{"compound": "4H-zinc sulphide", "space_group": "P6₃mc, No. 186", "system": "+1.6% biaxial strain in the (0001) plane", "method": "PBEsol", "mean atomic volume [Å³/atom]": 19.7, "measured": "unstrained ZnS (4-layer polytype, P63mc): volume 19.81 Å³/atom (diffraction)"}
{"compound": "BaAg₂SnS₄", "space_group": "I222, No. 23", "system": "+1% biaxial strain in the (001) plane", "method": "SevenNet-l3i5 (machine-learned potential)", "mean atomic volume [Å³/atom]": 26.4, "measured": "unstrained BaAg2SnS4 (I222): volume 24.78 Å³/atom (diffraction)"}